DFT results

Crystal	Symmetry	System	Theory	Result	experimental value
FeCo2Ni	P3m1	-	DFT-PBE	mass density 8.725 g/cm3; mean distance to the closest neighbouring atom 2.470 angstrom; a 2.496 angstrom; cell parameter along the c axis 8.199 angstrom; average Fe-site bond length (12 nearest neighbors) 2.517 angstrom	-
manganese phosphide MnP	Pnma	-	revPBE	atomic volume 12 A^3/atom	volume = 12.34 Å³/atom (diffraction)
titanium niobium aluminum carbide TiNbAlC	P6_3mc	-	DFT-PBEsol	DOS near EF (about ±0.2 eV) 0.346 states/eV per atom	-
orthorhombic PbCl2	-	+1.6% uniaxial strain along [100]	DFT-PBEsol	longest Cl–neighbour distance in the first coordination sphere 3.104 angstrom; average lateral strain -0.450 %	-